Volume: theory against experiment

SmPdTl (P-62m)
- lab: 22.42 Å³/atom (diffraction)
- calculated, GGA-PBEsol: 22.23 Å³/atom
- calculated, GGA-PBE: 23.48 Å³/atom
- calculated, r2SCAN meta-GGA: 22.93 Å³/atom

C11b MoSi2
- lab: 13.42 Å³/atom (diffraction)
- calculated, HSE06 hybrid DFT: 13.21 Å³/atom
- calculated, WC: 13.45 Å³/atom
- calculated, DFT-LDA: 13.08 Å³/atom
- calculated, PBE0: 13.22 Å³/atom
- calculated, GGA-PBE: 13.58 Å³/atom

RhO2F6 (P-1)
- lab: 12.90 Å³/atom (diffraction)
- calculated, MACE-MPA-0+D3(BJ) (machine-learned potential): 15.99 Å³/atom
- calculated, rVV10: 13.44 Å³/atom

double perovskite Ba2MgReO6
- lab: 13.21 Å³/atom (diffraction)
- calculated, GGA-PBEsol: 13.01 Å³/atom
- calculated, GGA-PBE: 13.51 Å³/atom
- calculated, PET-OMat-S (machine-learned potential): 13.68 Å³/atom
- calculated, r2SCAN meta-GGA: 13.21 Å³/atom

K2NaInP2 (Ibam)
- lab: 27.34 Å³/atom (diffraction)
- calculated, HSE06 hybrid DFT: 27.47 Å³/atom
- calculated, HSEsol: 26.7 Å³/atom
- calculated, GGA-PBE: 28.08 Å³/atom
- calculated, vdW-DF3-opt2: 26.81 Å³/atom
- calculated, r2SCAN meta-GGA: 27.37 Å³/atom

CsFeI4 (P21/c)
- lab: 43.56 Å³/atom (diffraction)
- calculated, r²SCAN+U+rVV10: 43.12 Å³/atom

BaGe2As2 (P42mc)
- lab: 26.26 Å³/atom (diffraction)
- calculated, SOGGA11: 26.64 Å³/atom
- calculated, HSE06 hybrid DFT: 26.73 Å³/atom
- calculated, r2SCAN meta-GGA: 26.89 Å³/atom
- calculated, GGA-PBEsol: 26.38 Å³/atom
- calculated, r²SCAN+rVV10: 26.46 Å³/atom

NaOH (P21/m)
- lab: 10.98 Å³/atom (diffraction)
- calculated, DFT-LDA: 9.309 Å³/atom
- calculated, r²SCAN+rVV10: 9.7 Å³/atom
- calculated, PET-MAD-S 1.6+D3(BJ) (machine-learned potential): 9.577 Å³/atom
- calculated, PBE+D3(BJ): 9.944 Å³/atom